Simulation summary

compound & symmetry & case & method & remark & result & experiment \\
\hline
CsKNa$_{2}$Te$_{2}$ & P4mm & - & rSCAN & - & effective mass of electrons 0.25 m_e & - \\
ScRhFeCd & F$\bar{4}$3m & - & r2SCAN & - & E$_{f}$ -0.16 eV per atom & - \\
Al$_{2}$At$_{3}$ & I4$_{1}$/amd & lattice parameters set to Tl$_{2}$At$_{3}$ values & MVS & doubtful: the k-mesh, or the interpolation on it, may be too coarse & electronic density of states near the Fermi level (within about 0.2 eV) 0.202 states/eV per atom & - \\
SrMgAgSn2 & F222 & - & HSE06 & - & V/N 26.7 A^3/atom & - \\
ZrRhAg2 & I4/mmm & - & PBEsol & - & electronic density of states near the Fermi level (within about 0.2 eV) 0.267 states/eV per atom; mean magnitude of the group velocity on the Fermi surface 6.175 10⁵ m/s; polycrystalline shear modulus in the Voigt-Reuss-Hill approximation 58.93 GPa; E$_{VRH}$ 157.8 GPa; stiffness matrix element C11 228.0 GPa; stiffness matrix element C12 178.4 GPa & - \\
IBrCl$_{2}$ & Cm & - & PET-OMat-S+D3(BJ) (machine-learned potential) & - & V/N 34.0 A^3/atom & - \\
ScIr2Ga & Fm-3m & +2% biaxial strain in the (110) plane, other dimensions held & PBEsol & without LO-TO splitting & highest Γ-point phonon frequency 275 cm-1 & - \\
Ta4Cr & I4/m & - & PET-OMat-S (machine-learned potential) & - & E$_{f}$ 0.01 eV per atom & - \\
Li$_{6}$SbAs & P4/mmm & superlattice with 1/1 periodicity & r2SCAN+D3(BJ) & - & computed E$_{gap}$ 1.24 eV & - \\
K$_{4}$TeSe & P4/mmm & - & vdW-DF-cx & - & effective mass of electrons 0.30 m_e & - \\
Co$_{2}$AlGe & P4/mmm & lattice parameters set to Co$_{2}$AlSi values & GAM & without LO-TO splitting & highest Γ-point phonon frequency 427 cm-1 & - \\
In$_{2}$Al$_{3}$P$_{5}$ & I$\bar{4}$m2 & 3 GPa & HSE06 & - & min. optical phonon freq. at Γ (imag. as negative) 59.66 cm-1 & - \\
MgHg$_{3}$S$_{3}$Se & R3m & - & PBEsol & - & polycrystalline shear modulus in the Voigt-Reuss-Hill approximation 15.50 GPa; E$_{VRH}$ 42.60 GPa; stiffness matrix element C11 83.39 GPa; stiffness matrix element C12 46.69 GPa; stiffness matrix element C13 40.40 GPa; stiffness matrix element C33 86.57 GPa & - \\
MgTiAuAg & F-43m & - & rVV10 & - & electronic density of states near the Fermi level (within about 0.2 eV) 0.639 states/eV per atom; mean magnitude of the group velocity on the Fermi surface 3.563 10⁵ m/s; polycrystalline shear modulus in the Voigt-Reuss-Hill approximation 37.33 GPa; E$_{VRH}$ 99.93 GPa; stiffness matrix element C11 124.8 GPa; stiffness matrix element C12 92.26 GPa & - \\
Ba$_{3}$AsCl$_{3}$ & Pm$\bar{3}$m & lattice parameters set to Sr$_{3}$AsCl$_{3}$ values & HSEsol & - & computed minimum direct band gap 0.965 eV & - \\
Mn$_{2}$GaSi & Cmmm & - & PBEsol & - & V/N 11.9 A^3/atom & - \\
SrPtGe3 & I4mm & at 5 GPa & PBEsol & - & computed E$_{gap}$ 0.00 eV & SrPtGe3 (BaNiSn3 type, I4mm) at ambient pressure: band gap 0 eV (a metal, no gap) \\
Zn$_{4}$Si & I$\bar{4}$2m & - & PBEsol & - & min. optical phonon freq. at Γ (imag. as negative) -52.70 cm-1 & - \\
LiZrPtIn & F-43m & - & PBEsol & - & min. optical phonon freq. at Γ (imag. as negative) 148.2 cm-1; direction-averaged optical dielectric constant 18.05; long-wavelength refractive index n$_{∞}$ averaged over polarisation directions 4.248; Δn (n$_{e}$ − n$_{o}$) 0.000 & - \\
La$_{3}$P$_{2}$S & Immm & - & r2SCAN & - & E$_{f}$ -2.10 eV per atom & - \\
Mg$_{3}$ZnSe$_{4}$ & Amm2 & +2% equibiaxial strain in (010), other strain components zero & optPBE-vdW & - & E$_{strained}$ − E$_{unstrained}$ 6.723 meV/atom; mean biaxial stress (tension positive) 1.938 GPa & - \\
W$_{2}$CSi & Pmm2 & - & HSE12+SOC & - & electronic density of states near the Fermi level (within about 0.2 eV) 0.309 states/eV per atom; mean magnitude of the group velocity on the Fermi surface 5.003 10⁵ m/s & - \\
wolframite-type magnesium molybdate & P2/c & - & HSE06 & doubtful: it includes the strain energy of another functional's geometry & E$_{f}$ -2.27 eV per atom & MgMoO4 (C2/m): formation enthalpy -2.384 eV/atom (298 K) \\
TaNbRu$_{2}$ & P4/mmm & - & PET-OMAD-S (machine-learned potential) & - & stiffness matrix element C44 66.51 GPa; ν$_{H}$ 0.355; polycrystalline longitudinal elastic wave velocity v$_{l}$ 5.154 km/s; shear sound speed (polycrystalline) 2.443 km/s; elastic Debye temperature θ$_{D}$ 327.8 K & - \\
InAl$_{2}$BP$_{4}$ & R3m & 4 GPa & PBEsol & - & relative change in volume ΔV/V$_{0}$ -4.177 % & - \\
Zn$_{4}$STe$_{3}$ & I$\bar{4}$2m & - & Stillinger-Weber (force field) & - & polycrystalline shear modulus in the Voigt-Reuss-Hill approximation 28.84 GPa; E$_{VRH}$ 76.90 GPa; stiffness matrix element C11 106.0 GPa; stiffness matrix element C12 61.43 GPa; stiffness matrix element C13 62.62 GPa; stiffness matrix element C33 106.3 GPa & - \\
half-Heusler AuCaBi & - & - & MACE-MPA-0 (machine-learned potential) & without LO-TO splitting & highest Γ-point phonon frequency 161 cm-1 & - \\
KRhSe$_{2}$ & R$\bar{3}$m & - & r2SCAN-L & - & E$_{f}$ -0.82 eV per atom & - \\
chromium ditelluride (CrTe$_{2}$) & Cmcm & - & r2SCAN+rVV10 & - & net spin moment 0.00 μB/atom & CrTe2 (P-3m1): saturation moment per atom 0.5667 μB \\
Ti3RePt2 & P4/mmm & - & r2SCAN & - & min. optical phonon freq. at Γ (imag. as negative) 77.15 cm-1 & - \\
Hf$_{2}$TaSe$_{4}$Te$_{2}$ & P3m1 & uniaxially strained by +1% along [1$\bar{1}$00], zero transverse strain & HSE06+D3(BJ) & - & computed E$_{gap}$ 0.00 eV & - \\
Ag2Zn3 & R-3m & - & LDA & - & electronic density of states near the Fermi level (within about 0.2 eV) 0.225 states/eV per atom & - \\